Calculated properties

When the magnesium silver aluminum selenide MgAgAlSe3 in #8 (uniaxial [010] strain of -1%) is calculated with DFT-PBEsol, the hole effective mass mh* harmonically averaged over directions is 0.844 m0, the elastic strain energy is 0.403 meV/atom and the axial stress under uniaxial loading (tensile positive) is -0.492 GPa.
We ran r2SCAN+SOC on SrPd2AsP3 in #44 (-0.8% equibiaxial strain in (010)) and found that its N(E) within ~0.2 eV of EF is 0.152 states/eV per atom, its elastic strain energy is 1.560 meV/atom and its mean biaxial stress (tension positive) is -1.583 GPa.
We ran DFT-PBEsol on the Ta-Li compound Ta7Li6 in #166 (fixed Ta7Cu6 cell) and found that its N(E) within ~0.4 eV of EF is 0.817 states/eV per atom.
We ran DFT-r2SCAN on V4Pd4AgAu3 in C2 (+1% biaxial strain in the (001) plane, other dimensions held) and found that its N(E) within ~0.4 eV of EF is 0.861 states/eV per atom, its spin polarisation near the Fermi level is 41.75 % and its maximum local spin moment is 1.840 μ_B.
When Gd2Pt5Si2 in P4/mmm is calculated with optB86b-vdW+U, the net spin moment is 1.58 μ_B/atom.
When rock-salt CdTe in #225 (-0.75% equibiaxial strain in (111)) is calculated with vdW-DF3-opt2, the theoretical E_gap is 0.00 eV. Measurements on unstrained CdTe (phase not stated) find a band gap of 1.5 eV (rounded value).
When the Ni-Ag-In compound NiAg8In5 in #38 is calculated with MACE-MPA-0 (machine-learned potential), the Voigt–Reuss–Hill shear modulus is 17.96 GPa, the VRH-averaged elastic modulus E is 49.76 GPa, the Poisson's ratio (Voigt–Reuss–Hill average) is 0.385, the longitudinal acoustic velocity (polycrystalline average) is 3.228 km/s, the shear sound speed (polycrystalline) is 1.393 km/s and the Debye temperature from elastic constants is 175.1 K.
When Mg2V2O7 in P-1 (-0.5% uniaxial strain along [010]) is calculated with SevenNet-0 (machine-learned potential), the volume is 12.6 Å3/atom. In the lab, unstrained Mg2V2O7 (P-1) shows a volume of 12.13 Å³/atom (diffraction).
When Al2SSe2 in #109 is calculated with BLYP, the average electron effective mass is 0.31 m0.
We ran DFT-PBEsol on the magnesium copper iodide MgCu2I4 in #121 and found that its Debye temperature from elastic constants is 149.0 K.
We ran PET-OMat-S (machine-learned potential) on the Co-Ni-Sn compound CoNiSn2 in #11 and found that its Voigt–Reuss–Hill shear modulus is 23.40 GPa, its VRH-averaged elastic modulus E is 65.54 GPa, its Poisson's ratio (Voigt–Reuss–Hill average) is 0.400, its longitudinal acoustic velocity (polycrystalline average) is 3.997 km/s, its shear sound speed (polycrystalline) is 1.629 km/s and its Debye temperature from elastic constants is 214.8 K.
We ran r2SCAN+D3(BJ) on CCl3F3Ge in #12 and found that its E_form is -1.40 eV atom⁻¹.